First-principles data

PET-OMat-S (machine-learned potential) predicts that GeC (space group R-3m) (-0.5% biaxial strain in the (0001) plane) has a mean lattice thermal conductivity at 300 K of 151.3 W/(m K), a lattice thermal conductivity across the c axis at 300 K of 166.7 W/(m K), a lattice thermal conductivity along the c axis at 300 K of 120.5 W/(m K) and a mean lattice thermal conductivity at 300 K with a single isotope of each element of 245.7 W/(m K).
r²SCAN gives NbSiAs (space group P4/nmm) (-2% biaxial strain in the (110) plane) a phonon-limited resistivity at 300 K of 35.4 μΩ cm. In the lab, unstrained NbSiAs (P4/nmm) shows a resistivity of 410 μΩ cm (300 K).
r²SCAN predicts that PtPb2 (space group Fm-3m) has a lowest optical phonon at the zone centre (negative if imaginary) of 91.67 cm⁻¹.
HSE gives Sn2GeSi (space group Cm) a calculated band gap of 0.00 eV.
r²SCAN gives Al5N2P2As (space group Imm2) a calculated band gap of 1.49 eV.
LDA predicts that PdSn2 (space group Fm-3m) has a bulk modulus of 101 GPa.
HSE predicts that La3Bi6SbAs2 (space group C2/m) (+0.5% biaxial strain in the (010) plane) has a volume of 29.0 Å³/atom.
GGA-PBEsol predicts that Tl2HgSiSe4 (space group I-42m) has a formation energy of -0.24 eV/atom.
MACE-MPA-0 (machine-learned potential) gives PtCuAl2 (space group P-6m2) a volume of 14.6 Å³/atom.
GGA-PBEsol predicts that ZrCr2Mn (space group F-43m) (remark: without LO-TO splitting) has a highest zone-center phonon frequency of 271 cm-1.
MACE-MPA-0 (machine-learned potential) gives Li2BaZrO4 (space group I-42m) a volume of 14.7 Å³/atom.
SevenNet-0 (machine-learned potential) gives CaGa4O7 (space group C2/c) a volume of 14.0 Å³/atom. Experiment gives it a volume of 13.36 Å³/atom (diffraction).
TASK predicts that Ba2LaRuO6 (space group P-1) (+1% biaxial strain in the (100) plane, other dimensions held) (remark: not the ground state) has a largest spin moment on one atom of 2.183 μB. Experimentally, unstrained Ba2LaRuO6 (P-1) has an ordered moment of 1.96 μB (powder, for Ru, neutron diffraction).
r²SCAN gives Rh2ZnIn (space group P4/mmm) a lowest optical phonon at the zone centre (negative if imaginary) of 132.4 cm⁻¹.
PET-OMat-S (machine-learned potential) gives In2Ga2AsP2Sb (space group P2) a longitudinal speed of sound in a polycrystal of 4.406 km/s, a transverse speed of sound in a polycrystal of 2.505 km/s and an elastic Debye temperature of 277.7 K.
r²SCAN gives Li2Zn2PSb (space group R3m) a volume of 18.3 Å³/atom.